Simulation summary

MnHfO3 (R-3), on the lattice of MnPtO3; PBEsol; calculated band gap 1.7 eV
rhombohedral Cs<sub>2</sub>AuI (No. 160); HSE06; calculated band gap 3.4 eV
MgScPtAu (F-43m); HISS; calculated band gap 0.0 eV
trigonal ScZrSnN (No. 164), same cell size and shape as ScTiSnN; HSE12+SOC; calculated band gap 0.0 eV
2H-Si, +2% (11-20) biaxial strain; CAM-B3LYP; calculated band gap 3.6 eV; vs experimental value: unstrained Si (4H, P63/mmc): optical gap 1.2 eV (single crystal)
monoclinic BaCuBiSe<sub>3</sub> (No. 11); r2SCAN; calculated band gap 0.8 eV
rhombohedral LuFeO<sub>3</sub> (No. 167); HSE06 (remark: doubtful); calculated band gap 2.0 eV; vs experimental value: LuFeO3 (Pnma): optical gap 2.06 eV (taking the gap as direct, at an unstated temperature, from a Tauc plot of absorbance, on a powder)
tetragonal Hf<sub>4</sub>GaSi (No. 97); HISS; calculated band gap 0.0 eV
monoclinic CaSbO<sub>2</sub>Cl (No. 11), +2% (001) biaxial strain; HSE06; calculated band gap 4.4 eV
rhombohedral TiSi<sub>3</sub>C<sub>4</sub> (No. 160), under 4 GPa; MN15-L; calculated band gap 1.5 eV
Y2ScGaN4 (R3m); HSE06; calculated band gap 1.5 eV
orthorhombic BeHg<sub>2</sub>Se<sub>3</sub> (No. 36); optPBE-vdW; calculated band gap 0.2 eV
cubic NbAl (No. 227); PBEsol+DMFT; calculated band gap 0.0 eV
trigonal InGaN<sub>2</sub> (No. 156); GW (G0W0 from PBEsol); calculated band gap 1.1 eV; vs experimental value: In0.5Ga0.5N (alloy, wurtzite, P63mc): band gap 1.75 eV (film, 295 K, optical absorption)
hexagonal TaIrCo (No. 194); HSE06; calculated band gap 0.0 eV
monoclinic Ba<sub>2</sub>CdB<sub>2</sub>O<sub>6</sub> (No. 12), +3% strain along the [010] axis, no transverse cell relaxation; GW (G0W0 from HSE06); calculated band gap 5.8 eV
tetragonal LiAgSc<sub>2</sub>S<sub>4</sub> (No. 82); r2SCAN; calculated band gap 2.3 eV
trigonal PbV<sub>2</sub>O<sub>6</sub> (No. 162); HSE12s; calculated band gap 1.4 eV; vs experimental value: PbV2O6 (Pnma): band gap 2.6 eV
tetragonal In<sub>2</sub>Ga<sub>2</sub>AlAs<sub>5</sub> (No. 119); HSE06; calculated band gap 1.1 eV
rhombohedral ScInN<sub>2</sub> (No. 160), ε_[0001] = +1.5%, uniaxial; HSE06; calculated band gap 2.2 eV
tetragonal BiTaO<sub>4</sub> (No. 141), same cell size and shape as BiVO<sub>4</sub>; DD-PBE0; calculated band gap 4.1 eV; vs experimental value: unstrained BiTaO4 (phase not stated): band gap 2.6 eV
Cu4Si (I4/m), +0.75% uniaxial strain along [001]; r2SCAN; calculated band gap 0.0 eV
GaVO4 (Fd-3m); HSE06; calculated band gap 4.7 eV
SnSi3O8 (P2/m); MGGAC; calculated band gap 4.5 eV
cubic TaGaF<sub>6</sub> (No. 225); WC; calculated band gap 3.7 eV
orthorhombic Sn<sub>2</sub>GeSi (No. 25), -2.25% strain along the [010] axis, no transverse cell relaxation; HSE06; calculated band gap 0.0 eV
tetragonal W<sub>5</sub>Mo (No. 123); HSE06; calculated band gap 0.0 eV
rhombohedral Ga<sub>2</sub>Al<sub>3</sub>As<sub>5</sub> (No. 160); SG4; calculated band gap 1.1 eV
hexagonal La<sub>2</sub>PdCuGe<sub>2</sub> (No. 187), ε_[1-100] = +2.4%, uniaxial; HSE06; calculated band gap 0.0 eV
NbW3Al4 (Pm); PBEsol; calculated band gap 0.0 eV
monoclinic VMoSi<sub>3</sub>Ge (No. 8); LDA; calculated band gap 0.0 eV
trigonal InAlN<sub>2</sub> (No. 156), ε_[1-100] = -0.8%, uniaxial; DD-r2SCANH; calculated band gap 2.4 eV; vs experimental value: Al0.5In0.5N (alloy, wurtzite, P63mc): optical gap 2.56 eV (film, sputtered on sapphire, degenerate n-type 10^20-10^21 cm-3, Burstein-Moss shifted)